| Crystal | Symmetry | System | Theory | Remark | Result | experiment |
|---|---|---|---|---|---|---|
| zinc-blende ZnS | F-43m | biaxially strained by +3% in the (001) plane, cell otherwise fixed | PET-OMat-S (machine-learned potential) | - | energy relative to the unstrained cell 16.28 meV/atom; mean in-plane stress, positive in tension 4.023 GPa | - |
| RuPI | P-6m2 | - | DFT-PBE | - | computed band gap 0.00 eV | - |
| InScPI | P4mm | - | rev-vdW-DF2 | - | volume 30.0 Å³ per atom | - |
| InAl3N4 | P3m1 | -3.6% uniaxial strain along [0001] | DFT-PBEsol | without LO-TO splitting | highest zone-center phonon 824 cm⁻¹ | - |
| KBaI3 | R-3 | - | DFT-r2SCAN | - | hole mass (harmonic mean over directions) 1.287 m_e; energy relative to the P4/mbm structure -72.97 meV/atom | - |
| anatase TiO2 | I41/amd | +2% uniaxial strain along [110] | PET-OMat-S+D3(BJ) (machine-learned potential) | - | volume 11.5 Å³ per atom | unstrained TiO2 (I41/amd): volume 12.01 Å³/atom (diffraction) |
| InS | P6_3/mmc | pressurized to 1.5 GPa | DFT (LDA) | - | density of states within about 0.2 eV of the Fermi level 0.457 states/eV per atom; mean Fermi velocity 5.767 10⁵ m/s; enthalpy relative to the C2/m structure 234.7 meV/atom | - |
| HfNbN2 | P-6m2 | - | DFT-PBE | - | density of states within about 0.2 eV of the Fermi level 0.348 states/eV per atom; mean Fermi velocity 4.539 10⁵ m/s | - |
| GaIn3O6 | R3 | +3.38% shear deformation between [0001] and [11-20] | PBE0@PBE | - | computed smallest direct gap 3.396 eV | - |
| TiScLa2O6 | P4/mmm | - | DFT-PBE | - | density of states within about 0.2 eV of the Fermi level 0.418 states/eV per atom; spin polarisation near the Fermi level 19.69 % | - |
| AlGaFePd | P4mm | - | SevenNet-l3i5 (machine-learned potential) | - | lowest optical phonon at the zone centre (negative if imaginary) 104.1 cm⁻¹ | - |
| WCrAgS4 | P2/m | - | MACE-MPA-0 (machine-learned potential) | - | formation energy -0.43 eV per atom | - |
| Sc3YLu2O9 | P3m1 | (0001) in-plane biaxial strain of +3% | DFT-PBEsol | - | hole mass (harmonic mean over directions) 0.959 m_e; energy relative to the unstrained cell 17.96 meV/atom; mean in-plane stress, positive in tension 7.961 GPa | - |
| WPI | - | sheet, lattice parameters set to WPBr values | WC | doubtful: the gap is so narrow that the bands may be crossed or inverted | computed band gap 0.08 eV | - |
| NiPt2TiSi4 | Pm | (010) in-plane biaxial strain of +2% | DFT-r2SCAN | - | density of states within about 0.2 eV of the Fermi level 0.549 states/eV per atom | - |
| Mo5W3N8 | P3m1 | - | DFT-r2SCAN | - | volume 10.1 Å³ per atom | - |